DFT results

vdW-DF run on hexagonal SrNiO3 (space group P63/mmc), at 9 GPa finished: cell volume per atom = 11.8 Å³/atom
r2SCAN-L run on Mg2Hf2SbAs (space group Cmcm, #63), +1% (001) biaxial strain, out-of-plane dimension fixed finished: DOS within ~0.4 eV of EF = 0.427 states/eV per atom
HISS run on CrB-type MnB finished: magnetic moment = 1.35 μB per atom [measured: saturation moment per atom = 0.77 μB (10 K, vibrating-sample magnetometry)]
vdW-DF-cx run on WRh3 (space group I4/mmm) finished: calculated VBM–CBM gap = 0.00 eV
vdW-DF3-opt1 run on W2N3 (space group P63/mmc), at 3 GPa finished: DOS within ~0.2 eV of EF = 0.396 states/eV per atom
r2SCAN meta-GGA run on Hf2V7C6 (space group P1, #1), cell parameters taken from Hf2Nb7C6 finished: mean nearest-neighbour (NN) spacing = 2.073 angstrom, mean first-shell distance ⟨R⟩ for the V site = 2.153 angstrom
r2SCAN+rVV10 run on VMo2TaTe8 (space group P3m1) finished: cell volume per atom = 26.4 Å³/atom
HSE06 hybrid DFT run on HgCd2SSe2 (space group Imm2, #44) finished: cell volume per atom = 27.9 Å³/atom
SevenNet-l3i5 (machine-learned potential) run on Hf4ZrSnN8 (space group Amm2, #38), uniaxial [010] strain of -1.2% finished: cell volume per atom = 12.1 Å³/atom
DFT (PBEsol) run on Pt6AgAu (space group P4/mmm, #123) finished: cell volume per atom = 15.4 Å³/atom
r2SCAN meta-GGA run on BeSe2 (space group Pnnm, #58), under 2 GPa finished: cell volume per atom = 17.4 Å³/atom
PBEsol+DMFT run on MgTa3Fe8 (space group R3m) finished: max. long-lived d moment (PM state) = 0.920 μ_B, largest instantaneous d-shell magnetic moment = 2.008 μ_B, quasiparticle mass enhancement factor m*/mb = 2.179
r2SCAN meta-GGA run on Rb2SrCdSb2 (space group P-4m2, #115) (remark: doubtful) finished: reciprocal of the direction-averaged inverse hole effective mass = 0.785 m₀
HSE06+D3(BJ) run on C9H8BrNTe (space group P-1, #2) finished: calculated VBM–CBM gap = 1.62 eV
SevenNet-0 (machine-learned potential) run on SrWO4 (space group I41/amd, #141), cell parameters taken from BaWO4 finished: Hill shear modulus = 11.62 GPa, isotropic Young's modulus in the Voigt–Reuss–Hill (VRH) scheme = 30.12 GPa, C11 = 41.78 GPa, C12 = 3.12 GPa, C13 = 21.49 GPa, C33 = 65.97 GPa
rev-vdW-DF2 run on PbGe3Se6 (space group Pm) (remark: doubtful: it relaxed to a cell whose proportions differ from the given one's by over 8%) finished: DOS within ~0.2 eV of EF = 0.443 states/eV per atom
DFT-LDA run on Sn3Ge5 (space group P-43m) finished: formation energy per atom = 0.05 eV/atom
PET-OMat-S (machine-learned potential) run on Ir2NiCuAl4 (space group Amm2, #38) finished: incompressibility = 178 GPa
PET-OMAD-S (machine-learned potential) run on La3GeS2 (space group C2/m, #12), atomic ordering with Immm symmetry finished: cell volume per atom = 26.5 Å³/atom
SCAN run on Co2CuIn (space group P4/mmm) finished: calculated VBM–CBM gap = 0.00 eV
SevenNet-l3i5 (machine-learned potential) run on Sr2Ag2TiSe5 (space group C2/m) finished: Hill shear modulus = 17.71 GPa, isotropic Young's modulus in the Voigt–Reuss–Hill (VRH) scheme = 47.68 GPa, Poisson's ratio (Hill) = 0.346, longitudinal wave speed cL in a polycrystal = 3.685 km s⁻¹, aggregate shear-wave velocity VS = 1.787 km s⁻¹, Debye characteristic temperature from elastic data = 204.6 K
rev-vdW-DF2 run on TiSe2 (space group P63mc, #186), (0001) biaxial strain, ε = +1.6% finished: cell volume per atom = 22.3 Å³/atom [measured: unstrained TiSe2 (P-3m1): volume = 21.60 Å³/atom (diffraction)]
r2SCAN meta-GGA run on Ti3Pd5 (space group P4/mmm) finished: unit cell dimension a = 3.279 angstrom, lattice parameter c = 11.46 angstrom, crystal density = 9.105 g/cm^3, mean nearest-neighbour (NN) spacing = 2.664 angstrom [measured: a = 3.263, c = 11.436 Å (tetragonal tP8)]
MVS run on La2GeBr2 (space group P-3m1) finished: reciprocal of the direction-averaged inverse hole effective mass = 1.034 m₀
r2SCAN+D3(BJ) run on montroydite (HgO) (space group Pnma) finished: calculated VBM–CBM gap = 1.37 eV [measured: band gap = 1.9 eV (powder)]
SevenNet-0+D3(BJ) (machine-learned potential) run on Li4UO5 (space group I4/m, #87) finished: formation energy per atom = -2.65 eV/atom [measured: formation enthalpy = -2.7356 eV/atom (298.15 K, solution calorimetry)]
rVV10 run on C2H6Zn (space group P21/c), at 6 GPa finished: calculated lowest direct bandgap = 4.288 eV
r2SCAN meta-GGA run on Os4IrCoSi2 (space group P-4m2, #115) finished: DOS within ~0.2 eV of EF = 0.603 states/eV per atom, Hill shear modulus = 105.2 GPa, isotropic Young's modulus in the Voigt–Reuss–Hill (VRH) scheme = 285.6 GPa, C11 = 406.5 GPa, C12 = 337.2 GPa, C13 = 260.8 GPa
DFT (PBEsol) run on GaSiO3 (space group P-31m, #162) (remark: without LO-TO splitting) finished: highest phonon wavenumber at q = 0 (without LO–TO splitting) = 796 1/cm
r2SCAN meta-GGA run on ZnInPO (space group Pmc21, #26), uniaxial [100] strain of -0.75% finished: cell volume per atom = 17.7 Å³/atom
HSEsol run on ZnZr4In5 (space group P4/mmm, #123), cell parameters taken from MgZr4In5 finished: DOS within ~0.2 eV of EF = 0.456 states/eV per atom
rev-vdW-DF2 run on Ge4SiC5 (space group R3m, #160), under 8 GPa finished: DOS within ~0.2 eV of EF = 0.242 states/eV per atom